First-principles data

zinc-blende AlAs (F-43m), -1.5% uniaxial strain along [111]
functional: GFN1-xTB (tight binding)
volume: 21.6 Å^3/atom
measured: unstrained AlAs (F-43m): volume = 22.67 Å³/atom (diffraction)

gray selenium (Se), +0.8% biaxial strain in the (0001) plane
functional: optB88-vdW
remark: without LO-TO splitting
highest phonon wavenumber at q = 0 (without LO–TO splitting): 198 1/cm
measured: unstrained Se (trigonal, P3121): highest zone-centre phonon = 237 cm⁻¹ (A1 Raman)

CrTi4NbN6 (chromium titanium niobium nitride) (P-3m1)
functional: DFT-PBEsol
volume: 9.4 Å^3/atom

MoPt9 intermetallic (P-6m2)
functional: DFT (r2SCAN)
enthalpy of formation: -0.03 eV per atom

K3TaNb2O9 (potassium tantalum niobium oxide) (Cm), +1% biaxial strain in the (001) plane
functional: DFT-PBE
me*: 0.49 m_e

Pd (Fm-3m)
functional: DFT (r2SCAN)
mean NN distance: 2.768 Å
lattice constant a: 3.914 Å
mean distance between the palladium site and the 12 closest atoms: 2.768 Å
measured: a = 3.89 Å (fcc, 298 K)

ordered Hf0.75Zr0.25O2 (P-42m), +0.5% uniaxial strain along [001]
functional: DFT-PBE
lattice constant a: 5.085 Å
c: 5.268 Å
D_calc: 9.200 g/cm3
mean NN distance: 2.061 Å
shortest center-to-vertex distance in the O coordination polyhedron: 2.055 Å
distance from O to its farthest first-shell neighbor: 2.082 Å

ordered Ta0.5Nb0.5MoNi6 (Pmm2), -0.75% biaxial strain in the (001) plane
functional: DFT (LDA)
distance from Ta to its farthest first-shell neighbor: 2.572 Å
out-of-plane strain normal to (001): 0.671 %

La2PbSnO6 (R-3), on the lattice of La2PbTiO6
functional: r²SCAN0
theoretical band gap Eg: 3.67 eV

RbLaSn2O6 (rubidium lanthanum tin oxide) (P4/mmm), +1.5% biaxial strain in the (100) plane, other dimensions held
functional: DFT-PBEsol
mean biaxial stress (tension positive): 5.219 GPa

La2PbHfO6 (lanthanum lead hafnium oxide) (R-3), at 3 GPa
functional: DFT (r2SCAN)
volume: 15.7 Å^3/atom

ordered Ge0.5Si0.5O2 (Cmmm)
functional: PBEsol0
theoretical band gap Eg: 5.69 eV